{"compound": "ordered ZnSe₀.₂₅S₀.₂₅Te₀.₅", "space_group": "I-4, #82", "method": "DFT (PBEsol)", "electron band mass [m_0]": 0.10}
{"compound": "Fe₂Pt₅Ni₃", "space_group": "P4/mmm, #123", "method": "DFT (PBEsol)", "density of states N(E) averaged over approximately EF ± 0.4 eV [states/eV per atom]": 1.252, "spin polarization ratio near the Fermi energy [%]": -28.07, "largest local spin magnetic moment μ_spin [μ_B]": 2.907}
{"compound": "BaMg₃", "space_group": "Fm-3m, #225", "method": "N12-SX", "remark": "doubtful", "mean Fermi velocity ⟨vF⟩ [10⁵ m/s]": 4.023}
{"compound": "Ta₆Ga₅", "space_group": "P6₃/mmc, #194", "system": "neutral V_{Ta} (11-fold site), tantalum-rich, 44 atoms/cell", "method": "PET-OMAD-S (machine-learned potential)", "E_form [eV]": 2.10}
{"compound": "hexagonal niobium diboride", "method": "r2SCAN meta-GGA", "cell length a [Å]": 3.103, "c-axis lattice parameter [Å]": 3.319, "experiment": "a = 3.086, c = 3.306 Å (AlB2 type, X-ray diffraction)"}
{"compound": "hexagonal niobium disilicide", "method": "r2SCAN meta-GGA", "cell volume per atom [Å³ per atom]": 14.5, "experiment": "volume = 14.60 Å³/atom (diffraction)"}
{"compound": "Zn2GeSiN4", "space_group": "Pm", "system": "neutral Zn vacancy (3-fold site), 32-atom cell", "method": "DFT (PBEsol)", "calculated width of the largest electronic gap close to EF [eV]": 1.050, "calculated highest occupied to lowest unoccupied eigenvalue gap [eV]": 0.000}
{"compound": "Hf4GaSnN2", "space_group": "P-6m2", "system": "Zr substituting for Hf (site 2 of 2), 1 in 16", "method": "optPBE-vdW", "ΔE_sub [eV]": -0.13}
{"compound": "MgPb₄Se₅", "space_group": "C2/m, #12", "method": "DFT (PBEsol)", "electron band mass [m_0]": 0.19}
{"compound": "Pb₂TiRuO₆", "space_group": "Pm, #6", "method": "SCAN+rVV10", "remark": "doubtful: the gap is so narrow that the bands may be inverted", "mh* (harmonic average over directions) [m_0]": 1.916}
{"compound": "La₂PtCu₃Al₄", "space_group": "P-4m2, #115", "system": "Tl_{Al} (site 2 of 3), sublattice concentration 1/16", "method": "rev-vdW-DF2", "remark": "doubtful: it includes the strain energy of another functional's geometry", "ΔE_sub [eV]": 0.87}
{"compound": "(100)-oriented Ba₃In₂Ge₂ surface", "space_group": "Immm, #71", "system": "8.9 Å slab", "method": "HSE06 hybrid DFT", "density of states N(E) averaged over approximately EF ± 0.2 eV [states/eV per atom]": 0.758}
{"compound": "SrTa₂Nb₂O₆", "space_group": "P4/mmm, #123", "system": "neutral V_{O} (3-fold site), 33 atoms/cell", "method": "r2SCAN meta-GGA", "density of states N(E) averaged over approximately EF ± 0.4 eV [states/eV per atom]": 0.246}
{"compound": "(11-20)-oriented Pb₄GeTe₅ surface", "space_group": "R-3m, #166", "system": "6.7 Å slab", "method": "HSE06 hybrid DFT", "calculated band gap [eV]": 0.19}
{"compound": "CdSb₆S₈I₄", "space_group": "P-1, #2", "system": "neutral V_{Sb} (site 2 of 3), 38-atom supercell, elemental reference states", "method": "r2SCAN meta-GGA", "remark": "doubtful: it includes the strain energy of another functional's geometry", "E_form [eV]": 2.41}
{"compound": "(001)-oriented ordered ScTa₀.₅Nb₀.₅Ge surface", "space_group": "P-4m2, #115", "system": "22.1 Å slab", "method": "HSEsol", "calculated band gap [eV]": 0.00}